GeS3Sn (space group No. 14) by rVV10 -> unit cell dimension a 7.294 Å, lattice constant b 10.244 Å, unit-cell edge length c 6.978 Å, unit-cell angle β 105.27 ° [experiment: b = 10.22, c = 6.873 Å (on the paper's own axes)]
Au3Hf (space group No. 59) by r2SCANh -> unit cell dimension a 4.837 Å, lattice constant b 6.033 Å, unit-cell edge length c 4.902 Å
α-manganese sulfate by B3LYP -> unit cell dimension a 5.313 Å, lattice constant b 8.225 Å, unit-cell edge length c 6.944 Å [experiment: a = 5.267, b = 8.046, c = 6.848 Å (diffraction, on the paper's own axes)]
schreibersite (triiron phosphide) by DFT-LDA -> unit cell dimension a 8.762 Å, unit-cell edge length c 4.274 Å [experiment: a = 9.107, c = 4.46 Å (tetragonal)]